DFT results

pyrite-type magnesium fluoride was studied in diffusion Monte Carlo on cohesion (with LDA's fixed nodes, against r2SCAN), where its correction by diffusion Monte Carlo to the cohesive energy equals -0.04 eV per atom. Within r²SCAN, FeN (iron mononitride) [F$\bar{4}$3m, #216] is found to have a volume of 10.9 Å³/atom. Experimentally, it has a volume of 9.99 Å³/atom (diffraction). Within r²SCAN, Ba$_2$CaO$_6$Se [Fm$\bar{3}$m, #225] is found to have a volume of 13.8 Å³/atom. Within r2SCAN+U+rVV10, Rb$_6$Li$_2$MnW$_6$O$_{24}$·12H$_2$O [R$\bar{3}$m, #166] (remark: the magnetic order is undecided) is found to have a largest atomic moment of 2.70 μB, a magnetisation of 0.04 T and a lead of parallel spins over the best other order of 0.0 meV per magnetic atom. ordered Ga$_{0.25}$Al$_{0.75}$Sb [P$\bar{4}$3m, #215] was studied in HSEsol, where its net magnetic moment equals 0.00 μB/atom. Within HSE, BHO$_4$Zn$_2$ [P2$_1$, #4] is found to have a calculated band gap of 5.05 eV. Experiment gives it a band gap of 5.33 eV (powder, 295 K, diffuse reflectance). Within r²SCAN, a (201) slab of Fe$_2$GeRh$_5$ [Pbam, #55] is found to have a work function of 4.75 eV. Within r²SCAN, half-Heusler PdSnZr is found to have a shear modulus of 62 GPa and a Young's modulus of 160 GPa. Cu$_5$FeO$_8$ [F$\bar{4}$3m, #216] was studied in r2SCAN+U+rVV10, where its net magnetic moment equals 0.21 μB/atom. Within r2SCAN+rVV10, GePb$_3$Te$_4$ [Pm$\bar{3}$m, #221] is found to have a shear modulus of 30.1 GPa and a Young's modulus of 74 GPa. Within the relaxation of a second structure type (r2SCAN+rVV10), B1 strontium sulphide is found to have a calculated change of the functional's gap to the zinc-blende form of 0.52 eV and a change of volume to the zinc-blende form of 33.9 %. Within GGA-PBEsol, C15 Pt$_2$Sr (compare: elements) is found to have a band gap in PBEsol of 0.00 eV. As measured, Pt2Sr (Fd-3m) has a band gap of 0 eV (C15, a metal, no gap). Mg4VO5 [I4/m] was studied in r2SCAN+U+rVV10, where its calculated least direct gap equals 2.55 eV. LiNSr [P4$_2$/mmc, #131] was studied in r²SCAN, where its volume equals 18.0 Å³/atom. Mn2Ga3 [P4/m] was studied in r2SCAN, from the elastic constants, where its longitudinal sound speed of a polycrystal equals 4.79 km/s, its shear sound speed of a polycrystal equals 2.81 km/s and its Debye temperature from the elastic constants equals 381 K. MgNi$_2$P [Pnma, #62] was studied in PBEsol+DMFT at 600 K with a fixed double counting, where its magnetic ions' share of the states at the poorer edge of the gap by DMFT, taken as 0 if there is no gap or a wide band sets it equals 0.00 %. Within r²SCAN, NiRh [P4/mmm, #123] is found to have a bulk modulus of 229 GPa. GeLa$_2$Ni$_4$P$_3$ [P4mm, #99] was studied in r²SCAN, where its volume equals 15.9 Å³/atom. Within r2SCAN+D4, C$_6$H$_8$O$_2$N$_3$Cl [P2$_1$/c, #14] is found to have a volume of 9.8 Å³/atom. As measured, it has a volume of 10.38 Å³/atom (298 K, diffraction). Th3MgC [Pm-3m] was studied in r²SCAN, where its formation energy equals -0.17 eV/atom. Ti4Co4Si7 [I4/mmm] was studied in r²SCAN, where its formation energy equals -0.70 eV/atom. Within r²SCAN, IrMoTa$_2$ [Fm$\bar{3}$m, #225] is found to have a density of 16.60 g/cm³, an energy above competing phases of 31 meV/atom, a cohesive energy of 7.61 eV/atom and a states at Fermi level of 0.69 per eV per atom. Within r²SCAN, Nb4CoPt3 [Pmm2] is found to have a net magnetic moment of 0.08 μB/atom. InRh$_2$Si [Pnma, #62] was studied in r²SCAN, where its volume equals 15.4 Å³/atom. Within r²SCAN, GaMnNi$_3$ [Immm, #71] is found to have a shear modulus of 76 GPa and a Young's modulus of 199 GPa. beta-boron suboxide was studied in diffusion Monte Carlo on cohesion (with LDA's fixed nodes, against r2SCAN), where its correction by diffusion Monte Carlo to the cohesive energy equals -0.14 eV per atom. Within r²SCAN, Ba$_2$LaO$_6$Ru [C2/m, #12] is found to have a volume of 15.7 Å³/atom. In experiments on Ba2LaO6Ru (P-1), the volume is 15.59 Å³/atom (diffraction). Within r²SCAN, the (10-12) surface of Ti5Si3 [P63/mcm] is found to have a surface energy of 2.14 J/m2. CaGd$_4$O$_7$ [P$\bar{1}$, #2] was studied in r²SCAN, where its formation energy equals -3.60 eV/atom. Within diffusion Monte Carlo on cohesion (with LDA's fixed nodes, against r2SCAN), B1 quicklime is found to have a correction by diffusion Monte Carlo to the cohesive energy of -0.15 eV per atom. Ba3Ru2O7 [I4/mmm] was studied in r2SCAN+DMFT at 600 K, paramagnetic, where its largest instantaneous local moment along one axis by DMFT equals 1.81 μB, its paramagnet's largest lasting local moment along one axis by DMFT equals 1.16 μB and its gap of the paramagnet by DMFT equals 0.0 eV. Within r²SCAN, a (01$\bar{1}$8) slab of Mg$_3$PbRh$_4$ [R$\bar{3}$m, #166] is found to have a surface energy of 1.58 J/m2.